| formula | space group | case | experiment | functional | remark | result |
|---|---|---|---|---|---|---|
| trigonal InGa5Al2Se8 | P3m1 | +1.5% biaxial strain in the (0001) plane | - | PBE+D3(BJ) | - | length of lattice vector a 3.852 Å; unit-cell parameter c 31.95 Å; density 4.648 g/cc; average nearest-neighbor distance 2.506 Å; distance from gallium to the closest atom in its first coordination shell 2.455 Å; maximum first-shell bond length around gallium 2.615 Å |
| tetragonal CaHg2As2 | I4/mmm | - | - | PBE+D3(BJ) | - | length of lattice vector a 4.066 Å; unit-cell parameter c 15.16 Å; density 7.832 g/cc; average nearest-neighbor distance 2.734 Å |
| Au2PCl | R3m | - | - | PBEsol | - | length of lattice vector a 3.637 Å; unit-cell parameter c 22.86 Å; density 8.757 g/cc; average nearest-neighbor distance 2.342 Å |
| Pb7S6Se | C2/m | +2% uniaxial strain along [001] | - | r2SCAN | - | length of lattice vector a 18.45 Å; lattice parameter b 4.217 Å; unit-cell parameter c 10.60 Å; density 7.502 g/cc; average nearest-neighbor distance 2.992 Å; distance from lead to the closest atom in its first coordination shell 2.985 Å |
| monoclinic Sc3InGa2N6 | C2 | - | - | r2SCAN | - | length of lattice vector a 5.469 Å; lattice parameter b 9.401 Å; unit-cell parameter c 5.464 Å; density 5.938 g/cc; average nearest-neighbor distance 2.182 Å |
| Cd2ZnS2Se | P3m1 | +2.4% uniaxial strain along [11-20] | - | PBE | - | length of lattice vector a 4.138 Å; unit-cell parameter c 10.12 Å; density 4.714 g/cc; average nearest-neighbor distance 2.484 Å; distance from zinc to the closest atom in its first coordination shell 2.351 Å; maximum first-shell bond length around zinc 2.540 Å |
| monoclinic Ni2InSb | P21 | at 4 GPa | - | PBE | - | length of lattice vector a 4.944 Å; lattice parameter b 5.114 Å; unit-cell parameter c 5.146 Å; density 9.075 g/cc; average nearest-neighbor distance 2.587 Å |
| TiMoSe4 | P-6m2 | - | - | PBE+D3(BJ) | - | length of lattice vector a 3.356 Å; unit-cell parameter c 12.49 Å; density 6.269 g/cc; average nearest-neighbor distance 2.540 Å; distance from titanium to the closest atom in its first coordination shell 2.537 Å; maximum first-shell bond length around titanium 2.537 Å |
| orthorhombic EuCrBC | Pmmn | - | - | PBE+U | - | length of lattice vector a 3.379 Å; lattice parameter b 11.04 Å; unit-cell parameter c 5.793 Å |
| orthorhombic InAl5Sb6 | C222 | +3.6% uniaxial strain along [100] | - | PBEsol | - | length of lattice vector a 6.449 Å; lattice parameter b 18.45 Å; unit-cell parameter c 6.154 Å; density 4.448 g/cc; average nearest-neighbor distance 2.694 Å; distance from aluminum to the closest atom in its first coordination shell 2.679 Å |
| rhombohedral LuInGa2O6 | R3 | - | - | PBEsol | - | length of lattice vector a 5.247 Å; unit-cell parameter c 14.21 Å; density 7.724 g/cc; average nearest-neighbor distance 1.991 Å; distance from lutetium to the closest atom in its first coordination shell 2.131 Å; maximum first-shell bond length around lutetium 2.269 Å |
| RbSrLaTeO6 | F-43m | at 4.5 GPa | - | PBE | - | length of lattice vector a 8.519 Å; density 5.754 g/cc; average nearest-neighbor distance 2.193 Å; distance from strontium to the closest atom in its first coordination shell 3.018 Å; maximum first-shell bond length around strontium 3.018 Å; dilatation ΔV/V -3.563 % |
| ZrTi3Si3Ge | Pm | +2.4% biaxial strain in the (001) plane | - | r2SCAN | - | length of lattice vector a 5.246 Å; lattice parameter b 3.744 Å; unit-cell parameter c 7.127 Å; density 4.998 g/cc; average nearest-neighbor distance 2.558 Å; distance from titanium to the closest atom in its first coordination shell 2.585 Å |
| monoclinic Ti4Ir7Co | C2/m | at 5 GPa | - | PBEsol | - | length of lattice vector a 8.530 Å; lattice parameter b 5.069 Å; unit-cell parameter c 8.765 Å; density 14.92 g/cc; average nearest-neighbor distance 2.575 Å; distance from iridium to the closest atom in its first coordination shell 2.382 Å |
| brookite (titania) | - | - | a = 9.19 Å (oP24, on the paper's own axes), density = 4170 kg/m³ (brookite) | PBE | - | length of lattice vector a 5.167 Å; lattice parameter b 9.246 Å; unit-cell parameter c 5.495 Å; density 4.041 g/cc; average nearest-neighbor distance 1.883 Å; distance from oxygen to the closest atom in its first coordination shell 1.861 Å |
| tetragonal Cr2HF | P-4m2 | at 1.5 GPa | - | PBE | not the ground state | length of lattice vector a 2.819 Å; unit-cell parameter c 5.244 Å; density 4.941 g/cc; average nearest-neighbor distance 1.828 Å; distance from chromium to the closest atom in its first coordination shell 1.714 Å; maximum first-shell bond length around chromium 1.714 Å |
| tetragonal Ba2Mn3As2O2 | I-4m2 | -2% uniaxial strain along [110] | - | PBEsol | - | length of lattice vector a 4.003 Å; unit-cell parameter c 20.15 Å; density 6.391 g/cc; average nearest-neighbor distance 2.361 Å; distance from barium to the closest atom in its first coordination shell 2.725 Å; maximum first-shell bond length around barium 2.735 Å |
| cubic NiRu | Pm-3m | at 1.5 GPa | - | PBEsol | - | length of lattice vector a 2.873 Å; density 11.19 g/cc; average nearest-neighbor distance 2.488 Å; mean bond length between the Ru site and its 8 nearest neighbours 2.488 Å |
| RbCuMnN2 | P-4m2 | at 3 GPa | - | PBE | - | length of lattice vector a 3.568 Å; unit-cell parameter c 6.266 Å; density 4.828 g/cc; average nearest-neighbor distance 2.164 Å; distance from manganese to the closest atom in its first coordination shell 1.984 Å; maximum first-shell bond length around manganese 1.984 Å |
| orthorhombic TiTaNb5Ru7 | Amm2 | +1% uniaxial strain along [100] | - | PBE | - | length of lattice vector a 3.110 Å; lattice parameter b 4.442 Å; unit-cell parameter c 32.23 Å; density 10.45 g/cc; average nearest-neighbor distance 2.664 Å; distance from ruthenium to the closest atom in its first coordination shell 2.570 Å |
| monoclinic VCl2 (vanadium dichloride) | C2/m | - | VCl2 (P-3m1): density = 3.09 g/cm³ (293 K) | PBE+D3(BJ) | - | length of lattice vector a 5.826 Å; lattice parameter b 3.581 Å; unit-cell parameter c 5.826 Å; density 3.332 g/cc; average nearest-neighbor distance 2.447 Å; lattice angle β of the conventional cell 92.17 degrees |
| PtSeTe | P3m1 | - | - | rev-vdW-DF2 | - | length of lattice vector a 3.940 Å; unit-cell parameter c 5.047 Å; density 9.831 g/cc; average nearest-neighbor distance 2.625 Å; distance from selenium to the closest atom in its first coordination shell 2.603 Å; maximum first-shell bond length around selenium 2.603 Å |
| orthorhombic In2Fe3AlO9 | Cmcm | - | - | PBE+U | - | length of lattice vector a 9.912 Å; lattice parameter b 5.721 Å; unit-cell parameter c 12.20 Å |
| orthorhombic NdCo2Ge | Pnma | - | - | PBE | - | length of lattice vector a 7.366 Å; lattice parameter b 6.366 Å; unit-cell parameter c 5.729 Å |
| tetragonal YIn4N5 | I4/m | -1.5% biaxial strain in the (001) plane | - | r2SCAN | - | length of lattice vector a 7.293 Å; unit-cell parameter c 4.842 Å; density 7.972 g/cc; average nearest-neighbor distance 2.258 Å; distance from indium to the closest atom in its first coordination shell 2.239 Å; maximum first-shell bond length around indium 2.422 Å |
| alpha-trizinc diphosphide | P42/nmc | - | a = 8.1, c = 11.45 Å (tetragonal), density = 4.55 g/cm³ (288 to 298 K) | PBEsol | - | length of lattice vector a 7.986 Å; unit-cell parameter c 11.22 Å; density 4.791 g/cc; average nearest-neighbor distance 2.341 Å |
| Fe21Pt2C6 | Fm-3m | - | - | PBE | - | length of lattice vector a 10.55 Å |
| marcasite-type ruthenium diarsenide | Pnnm | -1.5% uniaxial strain along [010] | RuAs2 (Pnnm): a = 5.428, b = 6.183, c = 2.969 Å (diffraction, on the paper's own axes); unstrained RuAs2 (loellingite, Pnnm): density = 8.364 g/cm³ (298 K) | PBEsol | - | length of lattice vector a 5.461 Å; lattice parameter b 6.078 Å; unit-cell parameter c 2.968 Å; density 8.458 g/cc; average nearest-neighbor distance 2.414 Å; distance from ruthenium to the closest atom in its first coordination shell 2.414 Å |
| hexagonal TiRuP | P-62m | at 2 GPa | TiRuP (ordered Fe2P type, P-62m) at ambient pressure: a = 6.325, c = 3.542 Å | PBEsol | - | length of lattice vector a 6.191 Å; unit-cell parameter c 3.618 Å; density 7.463 g/cc; average nearest-neighbor distance 2.436 Å; mean bond length between the P site and its 9 nearest neighbours 2.494 Å |
| trigonal Hf3SiNb2N6 | P-3m1 | - | - | PBEsol | - | length of lattice vector a 3.063 Å; unit-cell parameter c 15.55 Å; density 10.95 g/cc; average nearest-neighbor distance 2.139 Å; distance from silicon to the closest atom in its first coordination shell 2.031 Å; maximum first-shell bond length around silicon 2.031 Å |
| Pb2CaFeO4 | Pmmm | - | - | PBEsol | - | length of lattice vector a 3.499 Å; lattice parameter b 4.277 Å; unit-cell parameter c 8.174 Å; density 7.796 g/cc; average nearest-neighbor distance 2.123 Å |
| trigonal Ba3SrTa2O9 | P-3m1 | -1.6% biaxial strain in the (11-20) plane | unstrained Ba3SrTa2O9 (P-3m1): a = 5.95, c = 7.47 Å (powder) | PBEsol | - | length of lattice vector a 5.856 Å; unit-cell parameter c 7.499 Å; density 7.394 g/cc; average nearest-neighbor distance 2.156 Å; distance from strontium to the closest atom in its first coordination shell 2.319 Å; maximum first-shell bond length around strontium 2.357 Å |